DFT results

In-site Ti (Ti_In) (site 4 of 4) in In₂AlSb₃ (Cm) (dopant: Ti, 8.33%) was studied in PBEsol, where its a-axis lattice constant equals 14.94 Å, its length of lattice vector b equals 4.504 Å, its cell length c equals 12.82 Å, its average distance from the dopant site to its 4 nearest neighbors equals 2.712 Å and its ΔV_atom/V_atom equals -0.691 %. Within PBE, NaScF₄ (R-3m) is found to have a cell volume per atom of 12.7 A^3/atom. In the lab, NaScF4 (P31) shows a volume of 12.50 Å³/atom (293 K, diffraction). Within MACE-MPA-0 (machine-learned potential), Ir-site Cu (Cu_Ir) in IrPd₂ (P-3m1) (substituted fraction x = 1/9) is found to have an energy of substitution of -0.17 eV. SiGe3O8 (C2) was studied in PBE, where its cell volume per atom equals 15.5 A^3/atom. Au₂CuSn (P4mm) was studied in PET-OMAD-S (machine-learned potential), where its formation energy per atom equals -0.03 eV/atom. Within PBE, Li₂PbO₃ (C2/c) is found to have a formation energy per atom of -1.44 eV/atom. Within MACE-MPA-0 (machine-learned potential), BaPbTiSnO₆ (Imm2) is found to have a formation energy per atom of -2.37 eV/atom. Within PW91, O-site N (N_O) in cubic Ag₂O (Pn-3m) (substituted fraction x = 1/8) (remark: doubtful: it includes the strain energy of another functional's geometry) is found to have an energy of substitution of 2.94 eV. CsK(101) surface (P4/mmm) (d_slab = 11.7 Å) was studied in PBEsol+D3(BJ), where its computed band gap equals 0.00 eV. Within PBEsol, W-site Mo (Mo_W) (site 2 of 3) in TiW₃Al₂C₂ (P3m1) (substituted fraction x = 1/12) is found to have an energy of substitution of -0.42 eV. Ta₃V₂C₅(001) surface (Immm) (d_slab = 7.7 Å) was studied in PBE, where its electron work function equals 4.24 eV. Within PBE, Ni₃AuIn₂(100) surface (I4mm) (d_slab = 7.8 Å) is found to have an electron work function of 4.46 eV. Within PBEsol, the (010) surface of HfTiSi2 (Pmc21) (10.2 Å film) is found to have a density of states N(E) averaged over approximately E_F ± 0.2 eV of 0.690 states/eV per atom. TiN(001) surface (d_slab = 10.6 Å) was studied in r2SCAN, where its electron work function equals 2.81 eV. When TiN (Fm-3m) is measured, the work function is 4.5 eV. NbZrN₂(11-20) surface (P-6m2) (d_slab = 4.6 Å) was studied in PBEsol, where its ⟨d_NN⟩ equals 2.038 Å, its slab thickness d between the centres of the outermost atoms equals 2.977 Å and its minimum nearest-neighbour distance equals 1.975 Å. Within HSE06@PBE, a freestanding sheet of Ga₈Se₇S (Cm) (1L) is found to have a computed band gap of 2.85 eV. Within r2SCAN, a neutral Ca-on-Pt antisite in CaPtO3 (Cmcm) (30-atom cell) is found to have a net magnetic moment of the simulation cell (spin only) of 2 μB and a largest single-site spin moment (m_max) of 0.287 μB. Within r2SCAN, Ti₃AlN₄ (P-43m) (remark: doubtful: it includes the strain energy of another functional's geometry) is found to have a formation energy per atom of -1.52 eV/atom. LiBiI4 (Imma) was studied in MS2 (remark: doubtful: it includes the strain energy of another functional's geometry), where its formation energy per atom equals -0.84 eV/atom. Within PBEsol, N-site C (C_N) (next to 2 Hf and 4 Ti) in HfTiN₂ (P4/mmm) (dopant: C, 6.25%) is found to have an a-axis lattice constant of 3.096 Å, a cell length c of 4.375 Å, an average distance from the dopant site to its 6 nearest neighbors of 2.161 Å and a ΔV_atom/V_atom of 0.385 %. Ti substituting for Sc in ScInAl2O6 (R3) (1 in 4) was studied in PBE, where its net magnetic moment of the simulation cell (spin only) equals 1 μB and its largest single-site spin moment (m_max) equals 0.959 μB. Ba₂ScTaO₆ (Amm2) was studied in r2SCAN, where its computed largest energy gap near the Fermi level equals 2.009 eV and its computed highest occupied to lowest unoccupied eigenvalue gap equals 2.009 eV. Measurements on Ba2ScTaO6 (Fm-3m) find a band gap of 4.66 eV (powder, diffuse reflectance). Within WC, Cs₃SnPb₂Br₉ (P-3m1) is found to have a computed band gap of 0.98 eV. Within LDA, a freestanding sheet of rhombohedral Bi₂Se₃ (R-3m) (2-layer slab) is found to have a valence band maximum below the vacuum level of 5.82 eV.